DFT results

* Na2InSbI6 (space group R3, No. 146): rev-vdW-DF2 (remark: doubtful: it includes the strain energy of another functional's geometry) E_form -0.99 eV per atom
* Al4P2AsSb (space group P-4m2): GGA-PBEsol lowest zone-center optical phonon frequency (negative if imaginary) 65.54 1/cm
* Zr2CoNi (space group P21/m, No. 11), (001) in-plane biaxial strain of +0.5%: r²SCAN cell volume per atom 16.3 Å3/atom
* VIr3 (space group Pm-3m), at 3 GPa: GGA-PBEsol (remark: without LO-TO splitting) highest phonon wavenumber at q = 0 (without LO–TO splitting) 189 1/cm
* FeCr2S4 (space group C2/m), -1.6% biaxial strain in the (001) plane: GGA-PBEsol (remark: without LO-TO splitting) highest phonon wavenumber at q = 0 (without LO–TO splitting) 459 1/cm [measured: unstrained FeCr2S4 (cubic spinel, Fd-3m): highest zone-centre phonon 380 cm⁻¹ (single crystal, FIR reflectivity)]
* ScRu2RhB2 (space group Cmmm, No. 65): PET-OMat-S (machine-learned potential) E_form -0.52 eV per atom
* MgHfF6 (space group R-3), on the lattice of MgTiF6: DFT-LDA theoretical minimum vertical band gap 7.522 eV
* CaSn2Sb (space group P4/mmm): PET-OMat-S (machine-learned potential) E_form -0.38 eV per atom
* W3Mo3Pt2 (space group P-4m2): HSE E_form 0.01 eV per atom
* LaScAl2 (space group Fm-3m, No. 225): GGA-PBEsol cell volume per atom 22.5 Å3/atom
* SrCdS2O8 (space group R-3, No. 148): r²SCAN-L theoretical minimum vertical band gap 4.897 eV
* Hf4ZrS6Se4 (space group P3m1): rVV10 cell volume per atom 24.0 Å3/atom
* ZrNiZnAl (space group P-6m2, No. 187): HSEsol near-Fermi-level density of states (DOS, window half-width ≈ 0.2 eV) 0.246 states/eV per atom
* TaAl (space group P4/nmm, No. 129), at the lattice parameters of WAl: r²SCAN+SOC near-Fermi-level density of states (DOS, window half-width ≈ 0.2 eV) 0.688 states/eV per atom, mean magnitude of the group velocity on the Fermi surface 4.502 10⁵ m/s
* Ta2RuRh (space group Fm-3m, No. 225): GGA-PBEsol (remark: doubtful: the cell is unstable against strain in DFT) C11 123.0 GPa, C12 331.1 GPa, C44 70.66 GPa
* RbLiCaTe2 (space group I-4m2, No. 119): PET-OMAD-S (machine-learned potential) C44 2.08 GPa, Poisson's ratio ν_H in the Hill approximation 0.335
* CuAgCl2 (space group P-4m2, No. 115): r²SCAN (remark: without LO-TO splitting) highest phonon wavenumber at q = 0 (without LO–TO splitting) 233 1/cm
* WCo2 (space group Cmcm): r²SCAN density ρ 14.07 g cm⁻³, mean nearest-neighbour distance 2.497 Å, cell parameter a 3.566 Å, lattice constant b 11.08 Å, cell length c 3.606 Å, ⟨d⟩ from the Co site to its 12 NNs 2.556 Å
* CoC2N2S2 (space group C2/m, No. 12), under 0.5 GPa pressure: r²SCAN+rVV10 cell parameter a 10.51 Å, lattice constant b 3.658 Å, cell length c 5.947 Å, density ρ 2.632 g cm⁻³, mean nearest-neighbour distance 1.416 Å, d_min(S–first shell) 1.640 Å [measured: CoC2N2S2 (C2/m) at ambient pressure: density 1.955 g/cm³; CoC2N2S2 (C2/m): a = 10.612, b = 3.709, c = 6.14 Å (1.5 K, neutron powder diffraction, on the paper's own axes)]
* ZnSi (space group R-3m, No. 166), at the lattice parameters of ZnAl: BEEF-vdW ρλ along the c-axis 5.720 10⁻¹⁶ Ω m²
* ZnPt2In (space group Pmm2, No. 25), (010) in-plane biaxial strain of -0.5%: rMS-RPBEl near-Fermi-level density of states (DOS, window half-width ≈ 0.2 eV) 0.263 states/eV per atom, mean magnitude of the group velocity on the Fermi surface 10.74 10⁵ m/s, strain-induced change in total energy 0.583 meV per atom, direction-averaged in-plane stress σ_ip (positive for tension) -1.281 GPa
* TaV3Nb2Ru2 (space group Fmmm, No. 69): PET-OMAD-S (machine-learned potential) VRH shear modulus G 79.29 GPa, VRH-averaged elastic modulus E 211.0 GPa, highest zone-center phonon frequency of the computed cell 283.9 1/cm, alloy formation enthalpy from the P4/mmm parent compounds Ta2NbRu and V2NbRu 35.10 meV per atom, Poisson's ratio ν_H in the Hill approximation 0.331, longitudinal sound speed in the polycrystalline material 5.541 km s⁻¹
* CdZn3S4 (space group P-4m2, No. 115): PET-MAD-S 1.6 (machine-learned potential) cell volume per atom 20.9 Å3/atom
* Pb3HgSe3Te (space group R3m, No. 160): GFN1-xTB (tight binding) (remark: doubtful: the cell is unstable against strain in DFT) C44 75.45 GPa, Poisson's ratio ν_H in the Hill approximation 0.300, longitudinal sound speed in the polycrystalline material 3.847 km s⁻¹, v_t (polycrystal) 2.054 km s⁻¹, elastic Debye temperature θ_D 230.1 K